First-principles data

ordered In0.25Ga0.5Al0.25As in No. 82 by LDA -> V/N 23.3 Å³/atom
HgZn3Se2Te2 in R3m, +2% uniaxial strain along [1-100] by r2SCAN -> V/N 27.4 Å³/atom
In4NSb3 in No. 25 by GAM -> electronic DOS in a window of about ±0.4 eV centered on the Fermi energy 0.196 states/eV per atom
scheelite-type PbWO4, started as C2/c by DSH -> calculated band-gap energy 5.25 eV [expt.: band gap 4.7 eV (thermoluminescence and photocurrent)]
Ba2CuO2F in R-3m by vdW-DF-cx -> CBM effective mass 0.90 mₑ
ordered Mg0.2Hg0.8S0.2Se0.2Te0.6 in No. 8 by r2SCAN (remark: without LO-TO splitting) -> top zone-centre optical mode 302 1/cm
Rb2AuAs in Cmcm, on the lattice of Cs2AuAs by GW (G0W0 from HSE06) -> calculated band-gap energy 1.72 eV
Cu3PSSe3 in No. 8 by r2SCAN -> ΔEf -0.24 eV atom⁻¹